DFT results

## Co2Pt2Ni3 in R-3m
PBEsol results
net magnetization: 0.9 μ_B/atom

## NbW2SnS8 in P3m1, In substituting for W (site 2 of 2), 1 in 6
rVV10 results
density of electronic states g(E) within roughly 0.4 eV on either side of the Fermi level: 0.394 states/eV per atom

## Mn4Ti5W in P4/mmm, #123, (110) slab, 4.2-Å-thick slab
r2SCAN results
remark: doubtful
theoretical band-gap energy: 0.0 eV

## ilmenite cadmium metastannate in R-3, #148, carbon on the oxygen site, 1/24 substitution
r²SCAN+D3(BJ) results
ΔE_sub: 7.7 eV

## Ni4Pd in I4/mmm, #139, (110) slab, 9.0-Å-thick slab
PBEsol results
mean distance to the closest neighbouring atom: 2.408 Å
separation of the film's two opposite outermost atomic planes: 7.647 Å
min. internuclear distance: 2.342 Å

## C4MoNbSi2 in P3m1, #156, phosphorus on the silicon site (site 1 of 2), 1/8 substitution
HSE03 results
density of electronic states g(E) within roughly 0.4 eV on either side of the Fermi level: 0.344 states/eV per atom

## Co4Fe5Ge in C2/m, #12
PET-OMat-S (machine-learned potential) results
V/N: 12 Å³/atom

## Pt4ScSr2Zn3 in C222, #21, copper on the zinc site (5-fold site), 1/9 substitution
optB88-vdW results
density of electronic states g(E) within roughly 0.4 eV on either side of the Fermi level: 0.437 states/eV per atom

## IrCo2Pt in P4/nmm
MACE-MPA-0 (machine-learned potential) results
heat of formation: 0.0 eV per atom

## AlC2Hf4Se in P-6m2, #187, neutral aluminum-site vacancy, simulation box of 32 atoms
HSE06 results
density of electronic states g(E) within roughly 0.4 eV on either side of the Fermi level: 0.239 states/eV per atom

## Se2SnTe2Ti in P2/m, #10, neutral antisite tin on the titanium sublattice, supercell size: 24 atoms, reference: pure elements
HSE06+D3(BJ) results
remark: doubtful: it includes the strain energy of another functional's geometry
E_f: 2.0 eV

## CoFe6 in R-3, #148, (11-20) slab, 10.5-Å-thick slab
PBEsol results
mean distance to the closest neighbouring atom: 2.380 Å
separation of the film's two opposite outermost atomic planes: 9.530 Å
min. internuclear distance: 2.309 Å

## La5NiTe2 in Pbam, #55, (100) slab, 12.1-Å-thick slab
HISS results
theoretical band-gap energy: 0.0 eV

## F6MgMnRb2 in P4/mmm, #123
PBEsol results
remark: not the ground state
bulk modulus: 72 GPa

## B2NiRh3 in C2/m, #12, (100) slab, 5.5-Å-thick slab
r²SCAN+rVV10 results
vacuum work function: 4.8 eV

## Ga2B5N6As in Cm, neutral N vacancy (site 4 of 6), 42-atom cell, from the pure elements
optB88-vdW results
remark: doubtful: it includes the strain energy of another functional's geometry
E_f: 2.2 eV

## ZrS in P4/nmm, Fe substituting for Zr, 1 in 16
HSE06 results
remark: doubtful
total magnetization of the cell: 2.938 μB

## GeRuTa in P-6m2, #187, (11-20) slab, 4.3-Å-thick slab
HSE06 results
theoretical band-gap energy: 0.0 eV

## cubic zirconium vanadate in Pa-3, #205, arsenic on the oxygen site (next to 1 V), 1/28 substitution
vdW-DF-cx results
total magnetization of the cell: 1 μB
maximum site-projected spin moment: 0.718 μB

## aluminum antimonide (AlSb) in P42/mnm, #136, neutral aluminum-site vacancy, simulation box of 32 atoms
PBEsol results
theoretical largest gap near EF: 0.586 eV
theoretical energy separation between the highest filled and lowest empty states: 0.000 eV
experiment: undoped AlSb (phase not stated): band gap 1.6 eV (indirect, approximate absorption edge, optical absorption)

## FrTe2V in C2/c, #15
r²SCAN+D3(BJ)-ATM results
remark: doubtful: it includes the strain energy of another functional's geometry
heat of formation: -0.8 eV per atom

## BrCl5PtTl2 in I4mm, #107
HSE06 results
unit cell dimension a: 7.137 Å
lattice parameter c: 10.11 Å
mass density: 5.551 g cm⁻³
mean distance to the closest neighbouring atom: 2.612 Å
min. internuclear distance: 2.319 Å

## La5PtZn4 in P4/mmm, (101) surface, 14.5 Å film
r²SCAN+SOC results
density of electronic states g(E) within roughly 0.2 eV on either side of the Fermi level: 0.957 states/eV per atom

## Zn2SSe in Pmm2, neutral Li interstitial, 24-atom cell
HSE06 results
theoretical largest gap near EF: 2.424 eV
theoretical energy separation between the highest filled and lowest empty states: 0.000 eV

## In2NZr6 in Fm-3m, #225, (111) slab, 5.1-Å-thick slab
PET-OMAD-S (machine-learned potential) results
γ_surf: 1.6 J/m2

## O3PbSn in R-3, #148
rVV10 results
remark: doubtful: it relaxed to a cell whose proportions differ from the given one's by over 8%
V/N: 17 Å³/atom
experiment: O3PbSn (Fd-3m): volume 15.39 Å³/atom (diffraction)

## SrCuNiF6 in C2, (100) surface, 5.4 Å film
r2SCAN results
electron affinity (EA): 5.3 eV

## GaLa6Sn2, film, in (10-10) orientation,, thickness t ≈ 7 Å (ordered-cell indices), Ce substitution at the outermost La sites
LDA results
net magnetization: 0.3 μ_B/atom

## MgCdPt4Ga2 in Cmmm
OFR2 results
V/N: 15 Å³/atom

## Ga3RuY in Pm-3m, #221, indium on the gallium site (10-fold site), 1/18 substitution
PBEsol results
density of electronic states g(E) within roughly 0.4 eV on either side of the Fermi level: 0.415 states/eV per atom

## Mg6SSe5 in C2/m, #12
r2SCAN results
bulk modulus: 69 GPa

## ordered Hf0.75Ti0.25Se2 in R-3m, #166, two-dimensional structure, 2-layer
HSEsol results
theoretical min. direct gap: 0.725 eV